Ti6Nb3Pd (#11)
functional: r2SCAN
largest sphere-integrated spin magnetic moment: 0.74 μB

ScVAl (#74)
functional: r2SCAN
largest sphere-integrated spin magnetic moment: 2.02 μB
energy difference E_non-AM − E_AM between the most stable non-altermagnetic and altermagnetic orders: -155 meV per magnetic atom

VZn2 (#63)
functional: r2SCAN
largest sphere-integrated spin magnetic moment: 1.53 μB

RbSc2Cl6 (#12)
functional: r2SCAN+rVV10
largest sphere-integrated spin magnetic moment: 0.32 μB

Sr2MnGe2O7 melilite
functional: r2SCAN+U
largest sphere-integrated spin magnetic moment: 4.04 μB
mean spin splitting ⟨ΔE_s⟩ of the filled bands (topmost 1 eV): 0.000 eV
mean spin-splitting energy over the first 1 eV of the unoccupied bands: 0.00 eV
measured: ordered moment = 3.99 μB (for Mn, 2.5 K, neutron powder diffraction)

CrRh4Zn3 (#123)
functional: r2SCAN
largest sphere-integrated spin magnetic moment: 2.56 μB

Y7Mg2Co2 (#44)
functional: r2SCAN
largest sphere-integrated spin magnetic moment: 1.16 μB
energy difference E_non-AM − E_AM between the most stable non-altermagnetic and altermagnetic orders: -9.0 meV per magnetic atom

Y3Mg2VS8 (#166)
functional: r2SCAN
largest sphere-integrated spin magnetic moment: 1.79 μB

Mn2CrV3(PO4)6 (P1)
functional: r2SCAN+U
largest sphere-integrated spin magnetic moment: 4.36 μB

VPd6Sn (#123)
functional: r2SCAN
largest sphere-integrated spin magnetic moment: 1.70 μB

Ca3CuIrO6 (#15)
functional: r2SCAN
largest sphere-integrated spin magnetic moment: 0.60 μB
mean spin splitting ⟨ΔE_s⟩ of the filled bands (topmost 1 eV): 0.028 eV
mean spin-splitting energy over the first 1 eV of the unoccupied bands: 0.017 eV
energy difference E_non-AM − E_AM between the most stable non-altermagnetic and altermagnetic orders: 0.7 meV per magnetic atom

Y2MnGa8 (P4/mmm)
functional: r2SCAN
largest sphere-integrated spin magnetic moment: 2.96 μB

La2MgMoO6 (#14)
functional: r2SCAN+U
largest sphere-integrated spin magnetic moment: 1.08 μB
energy difference E_non-AM − E_AM between the most stable non-altermagnetic and altermagnetic orders: -2.7 meV per magnetic atom

Gd2ReO5 (#85)
functional: r2SCAN
largest sphere-integrated spin magnetic moment: 6.85 μB
energy difference E_non-AM − E_AM between the most stable non-altermagnetic and altermagnetic orders: -0.3 meV per magnetic atom

MnPt5Zn2 (#139)
functional: r2SCAN
largest sphere-integrated spin magnetic moment: 4.15 μB

Rb2CrBr6 (#225)
functional: r2SCAN+U+rVV10
largest sphere-integrated spin magnetic moment: 2.88 μB